First-principles data

| Compound | Symmetry | System | experiment | Functional | Remark | Result |
|---|---|---|---|---|---|---|
| ordered MoS1.5Se0.5 | Pmn21 | sheet, 2-layer | - | PBE+D3(BJ) | - | cleavage energy Ecl 0.56 J m-2 |
| ordered Si0.75Ge0.25O2 | Immm | - | - | rigid-ion Morse (force field) | - | excess enthalpy over a mechanical mixture of P42/mnm SiO2 and P42/mnm GeO2 13.33 meV atom⁻¹ |
| Si2N2O (disilicon dinitride oxide) | Cmc21 | - | formation enthalpy = -888 kJ/mol (powder, 298.15 K, Knudsen-cell mass spectrometry) | DFT (r2SCAN) | doubtful: it includes the strain energy of another functional's geometry | ΔEf -1.87 eV per atom |
| InGaZnO4 (indium gallium zinc oxide) | R3m | Pb_Ga, 1 in every 4 substituted | - | DFT-PBE | - | lattice constant a 3.420 angstrom; c 26.52 angstrom; average distance from the dopant site to its 5 nearest neighbors 2.193 angstrom; ΔV/V (per-atom volumes) 5.016 % |
| LiInTe2 | P3m1 | (11-20) surface, 4.6 Å film | - | PBE+D3(BJ) | doubtful: it includes the strain energy of another functional's geometry | specific surface energy 0.34 J m-2 |
| fct CoPt | - | (110) surface plane, 7.5 Å slab | bulk CoPt (phase not stated): band gap = 0 eV (metallic, no gap) | DFT-PBE | - | calculated energy band gap 0.00 eV |
| HfNb2Mo3N6 | P-6m2 | - | - | DFT (r2SCAN) | - | density of states within about 0.4 eV of the Fermi energy 0.445 states/eV per atom |
| Hf2ZrN4 | Fd-3m | - | - | PET-MAD-S 1.6 (machine-learned potential) | - | ΔEf -1.92 eV per atom |
| Nb4C4N | Cm | - | - | DFT (r2SCAN) | doubtful: it includes the strain energy of another functional's geometry | excess enthalpy over a mechanical mixture of I4/m Nb4N5 and I4/m Nb4C5 -16.27 meV atom⁻¹ |
| B3Al2As5 | C2 | (100) surface plane, 4.1 Å slab | - | HSE06@PBE | - | ionization energy 4.76 eV |
| Li4Mg | C2/m | (100) surface, 6.8 Å film | - | DFT-PBE | - | density of states within about 0.2 eV of the Fermi energy 0.566 states/eV per atom |
| GeSb2S4 | R3m | Vac_S[0] (site 2 of 4), 28 atoms per supercell, pure elements as reference | - | PET-OMat-S (machine-learned potential) | doubtful: it includes the strain energy of another functional's geometry | ΔEf 1.09 eV |
| Si4Ge3C | P-43m | - | - | DFT (LDA) | - | lattice constant a 5.195 angstrom |
| GeC (germanium carbide) | P63/mmc | sheet, 2-layer | - | hybrid DFT (HSE06) | - | ionization energy 5.35 eV |
| ordered In0.5Ga0.5N | R3m | (11-20) surface plane, 5.1 Å slab | In0.5Ga0.5N (alloy, wurtzite, P63mc): band gap = 1.75 eV (film, 295 K, optical absorption) | HSE06@PBE | - | calculated energy band gap 1.41 eV |
| orthorhombic platinum monosilicide | Pnma | (100) surface plane, 5.6 Å slab | - | DFT-PBEsol | - | specific surface energy 1.74 J m-2 |